DFT results

We ran PBE+U on Ga₄CrNaO₈ (Pmna) and found that its total magnetic moment per atom is 0.21 μB/atom.

We ran GGA-PBEsol on NiCoNa₂O₄ (P-3m1) and found that its total magnetic moment per atom is 0.13 μB/atom.

When Sn₆Mn₆Mg (P6/mmm) (spins ferromagnetic) is calculated with r²SCAN, the total magnetic moment per atom is 1.27 μB/atom.

When β-FeB (Pnma) (+2% biaxial strain in the (001) plane, other dimensions held) is calculated with GGA-PBEsol, the total magnetic moment per atom is 0.60 μB/atom. As measured, unstrained FeB (Pnma) has a saturation moment per atom of 0.56 μB (extrapolated to 0 K).

We ran WC on tetrataenite (FeNi) and found that its total magnetic moment per atom is 1.57 μB/atom. In the lab, Fe0.5Ni0.5 (alloy, Fm-3m) shows a saturation moment per atom of 1.65 μB (magnetisation).

When Fe₉V₃Zr₂P₇ (P-6) is calculated with GGA-PBE, the total magnetic moment per atom is 0.38 μB/atom.

When VTiS₃Se (P3m1) is calculated with LDA (VWN), the total magnetic moment per atom is 0.05 μB/atom.

We ran GGA-PBE on VHfO₄ (I-4m2) (-3% biaxial strain in the (001) plane, other dimensions held) and found that its total magnetic moment per atom is 0.17 μB/atom.

When MnCr₃S₄ (P2/m) is calculated with r²SCAN (remark: not the ground state), the total magnetic moment per atom is 1.61 μB/atom.

When Pb₂TiBeSr (P4/nmm) (-1.5% biaxial strain in the (001) plane) is calculated with GGA-PBEsol (remark: doubtful), the total magnetic moment per atom is 0.28 μB/atom.

We ran DFT-LDA on Li2CrSe2 (P-4m2) and found that its total magnetic moment per atom is 0.80 μB/atom.

When CoCsPO₄ (P2₁) is calculated with r²SCAN, the total magnetic moment per atom is 0.00 μB/atom.

When Mn₂LuO₄ (I4₁/a) is calculated with PBE+U, the total magnetic moment per atom is 0.00 μB/atom.

When Ga₉Co₃Gd (R32) is calculated with PBE+U, the total magnetic moment per atom is 0.00 μB/atom.

We ran r²SCAN on Fe₄ZrSr (F-43m) (at 8 GPa) and found that its total magnetic moment per atom is 1.25 μB/atom.

When Al₄FeHgSe₈ (F-43m) is calculated with HSE, the total magnetic moment per atom is 0.29 μB/atom.

When Ni₂O₂Se (I4₁md) (at 4.5 GPa) is calculated with rSCAN, the total magnetic moment per atom is 0.47 μB/atom.

We ran DFT-LDA on Cr₂CuO₃ (C2/m) and found that its total magnetic moment per atom is 0.16 μB/atom.

We ran GGA-PBE on a nanosheet of TiMnCl₆ (+2.4% biaxial strain in its plane) and found that its total magnetic moment per atom is 0.62 μB/atom.

We ran DFT-LDA on MnIn2O4 (Fd-3m) and found that its total magnetic moment per atom is 0.00 μB/atom.

When VWS₂Se₂ (P3m1) (+3% biaxial strain in the (0001) plane, other dimensions held) is calculated with PBE+D3(BJ), the total magnetic moment per atom is 0.13 μB/atom.

When V2HfCN2 (P3m1) is calculated with GGA-PBE, the total magnetic moment per atom is 0.07 μB/atom.

When CoMoO3F2 (Cmcm) is calculated with PBE+U, the total magnetic moment per atom is 0.43 μB/atom.

When fcc Ni (-1.5% biaxial strain in the (111) plane) is calculated with r²SCAN, the total magnetic moment per atom is 0.70 μB/atom. When unstrained Ni (Fm-3m) is measured, the saturation moment per atom is 0.62 μB (experimental value quoted from the CRC Handbook).